First-principles data

formula	symmetry	system	theory	remark	result	lab value
TiLa$_2$CaO$_6$	P2$_1$/c	uniaxial [010] strain of +1.5%	LDA	-	strain energy 1.374 meV per atom; uniaxial normal stress (compression negative) 2.259 GPa	-
Cu2PI	R-3m	on the lattice of Mn2PI	PBEsol	-	mean nearest-neighbour distance 2.489 angstrom; average distance from the Cu site to its 3 nearest neighbors 2.366 angstrom	-
Al$_2$Hf$_4$CN	P$\bar{3}$m1	-	SevenNet-l3i5 (machine-learned potential)	-	minimum optical phonon frequency ω$_{min}$ at the Γ point (imaginary modes negative) 44.07 cm⁻¹	-
ordered Ta$_{0.125}$Nb$_{0.875}$N	Pmm2	uniaxial ε_[010] = +4.5%, ε$_⊥$ = 0	PBEsol	-	computed band gap 0.00 eV	-
TiHfN$_2$Cl$_2$	-	sheet, lattice fixed to that of HfZrN$_2$Cl$_2$	PBE	doubtful	electron affinity 5.63 eV	-
ZrNi4Sn	F-43m	-	WC	-	density of electronic states g(E) within roughly 0.2 eV on either side of the Fermi level 0.950 states/eV per atom	-
PtNi	R$\bar{3}$m	-	PW91	-	density of electronic states g(E) within roughly 0.2 eV on either side of the Fermi level 1.381 states/eV per atom; avg. Fermi velocity v$_F$ 3.468 10⁵ m/s; near-E$_F$ spin polarization -61.35 %; maximum local spin moment 0.790 μB	Ni0.5Pt0.5 (alloy, Fm-3m): ordered moment 0.28 μB (for Ni, magnetic diffuse neutron scattering)
In2SbAs	P-4m2	P-4m2 order with 67% unlike pairs	PET-OMat-S (machine-learned potential)	-	E$_{rel}$ (reference: P$\bar{4}$m2 ordering, 33% unlike pairs) 1.558 meV per atom	-
TiSiO$_4$	P2	uniaxial [010] strain of +0.75%	PBE0	-	computed lowest direct bandgap 6.492 eV	-
SnHgS$_2$	-	sheet	PBE+SOC	doubtful	E$_{vac}$ − E$_{VBM}$ 5.40 eV	-
GaBNAs	P$\bar{6}$m2	at p = 0.5 GPa	PBE+D3(BJ)	-	volume 16.7 Å³/atom	-
In7AlAs8	Pmm2	-	PBE	-	volume 29.2 Å³/atom	-